DFT results

| Formula | Symmetry | Case | lab value | Method | Remark | Result |
|---|---|---|---|---|---|---|
| ordered Si0.5Ge0.25Sn0.25 | P3m1, trigonal | - | - | PET-OMAD-S (machine-learned potential) | - | lowest zone-center optical phonon frequency (negative if imaginary) 48.13 cm^-1 |
| TaV2N3 | Cm, monoclinic | - | - | MACE-MPA-0 (machine-learned potential) | - | lowest zone-center optical phonon frequency (negative if imaginary) 136.9 cm^-1 |
| Zr3Si3Sb8 | P-6 | - | - | PET-OMAD-S (machine-learned potential) | - | lowest zone-center optical phonon frequency (negative if imaginary) -48.24 cm^-1 |
| RuCu3 | C2/m, monoclinic | - | - | PET-OMat-S (machine-learned potential) | - | lowest zone-center optical phonon frequency (negative if imaginary) 105.7 cm^-1 |
| PbGeP2 | R3m, rhombohedral | - | - | PBE+D3(BJ) | - | lowest zone-center optical phonon frequency (negative if imaginary) 46.33 cm^-1 |
| 4H-silicon carbide | - | ε_biax = +3% in the (0001) plane | unstrained SiC (4-layer polytype, P63mc): electronic permittivity 6.78 (along c, fit to measured refractive indices) | GGA-PBE | - | lowest zone-center optical phonon frequency (negative if imaginary) 190.2 cm^-1; average high-frequency dielectric constant 7.294 |
| ordered AlAs0.25Sb0.75 | Amm2, orthorhombic | - | - | PET-MAD-S 1.6 (machine-learned potential) | - | lowest zone-center optical phonon frequency (negative if imaginary) 46.58 cm^-1 |
| γ-GaSe | R3m | +1% biaxial strain in the (0001) plane | - | PBE+D3(BJ) | - | lowest zone-center optical phonon frequency (negative if imaginary) 55.14 cm^-1 |
| TaNbC2 | P-6m2 | - | - | r2SCAN meta-GGA | - | lowest zone-center optical phonon frequency (negative if imaginary) 204.3 cm^-1 |
| Zn5SSe2Te2 | R3m, rhombohedral | - | - | PET-MAD-S 1.6 (machine-learned potential) | - | lowest zone-center optical phonon frequency (negative if imaginary) 34.15 cm^-1 |
| trigonal tellurium | P3_121, trigonal | - | - | PBE+D3+SOC | - | lowest zone-center optical phonon frequency (negative if imaginary) 85.28 cm^-1 |
| wurtzite zinc sulphide | P6_3mc, hexagonal | - | - | DFT-LDA | - | lowest zone-center optical phonon frequency (negative if imaginary) 69.89 cm^-1 |
| ordered AlSe0.75S0.25 | P3m1, trigonal | (0001) plane strained biaxially by -1.5%, remaining dimensions unchanged | - | PET-OMAD-S+D3(BJ) (machine-learned potential) | - | lowest zone-center optical phonon frequency (negative if imaginary) 32.73 cm^-1 |
| ScTlSe2 | R-3m, rhombohedral | -3.6% strain along the [0001] axis, no transverse cell relaxation | - | r2SCAN meta-GGA | - | lowest zone-center optical phonon frequency (negative if imaginary) 54.44 cm^-1 |
| Y2Fe2AlSb | Amm2, orthorhombic | - | - | SevenNet-l3i5 (machine-learned potential) | - | lowest zone-center optical phonon frequency (negative if imaginary) 102.2 cm^-1 |
| Cu2ScAlO4 | P-3m1, trigonal | - | - | r2SCAN meta-GGA | - | lowest zone-center optical phonon frequency (negative if imaginary) 62.04 cm^-1 |
| ordered Si0.5Ge0.5 | Amm2, orthorhombic | ε_biax = +2.4% in the (100) plane | - | PET-MAD-S 1.6 (machine-learned potential) | - | lowest zone-center optical phonon frequency (negative if imaginary) 82.12 cm^-1 |
| NiSi2 | Fm-3m | -2% uniaxial strain along [001] | - | GGA-PBEsol | - | lowest zone-center optical phonon frequency (negative if imaginary) 310.0 cm^-1 |
| ScBP2 | P3m1, trigonal | - | - | MACE-MPA-0 (machine-learned potential) | doubtful: it relaxed to a cell whose proportions differ from the given one's by over 8% | lowest zone-center optical phonon frequency (negative if imaginary) 54.87 cm^-1 |
| ordered Ge0.75Si0.25 | P3m1, trigonal | - | - | GGA-PBE | - | lowest zone-center optical phonon frequency (negative if imaginary) 56.14 cm^-1 |
| cubic SbK3 | Fm-3m | - | - | GGA-PBE | - | lowest zone-center optical phonon frequency (negative if imaginary) 59.11 cm^-1 |
| zinc(II) oxide (ZnO) | - | - | - | PET-MAD-S 1.6 (machine-learned potential) | - | lowest zone-center optical phonon frequency (negative if imaginary) 92.08 cm^-1 |
| CoAuSn8 | C222 | - | - | SevenNet-0 (machine-learned potential) | - | lowest zone-center optical phonon frequency (negative if imaginary) 28.76 cm^-1 |
| BaGaGeH | P3m1, trigonal | ε_biax = +4.5% in the (11-20) plane | - | PBE+D3 | - | lowest zone-center optical phonon frequency (negative if imaginary) 78.21 cm^-1 |
| KLiTe | P4/nmm | - | - | GGA-PBEsol | - | lowest zone-center optical phonon frequency (negative if imaginary) 67.91 cm^-1 |
| InGaSe2 | I222 | - | - | RPBE | - | lowest zone-center optical phonon frequency (negative if imaginary) -37.76 cm^-1 |
| MgZnGe2O6 | C2/c | - | - | GGA-PBEsol | - | lowest zone-center optical phonon frequency (negative if imaginary) 92.40 cm^-1 |
| InScBN3 | Cm, monoclinic | - | - | PET-OMAD-S+D3(BJ) (machine-learned potential) | - | lowest zone-center optical phonon frequency (negative if imaginary) -357.4 cm^-1 |
| CsLuS2O8 | C2/m, monoclinic | - | - | PBE+D3(BJ) | - | lowest zone-center optical phonon frequency (negative if imaginary) -83.85 cm^-1 |
| AgP2 | P21/c | +4.5% shear strain between [001] and [010] | - | PW91 | - | lowest zone-center optical phonon frequency (negative if imaginary) 55.75 cm^-1 |
| Al3As2Sb | Imm2, orthorhombic | under uniaxial strain of -1% in the [010] direction | - | GGA-PBEsol | - | lowest zone-center optical phonon frequency (negative if imaginary) 70.02 cm^-1 |
| NaYBi6 | P4/mmm, tetragonal | - | - | PET-OMAD-S (machine-learned potential) | - | lowest zone-center optical phonon frequency (negative if imaginary) 37.19 cm^-1 |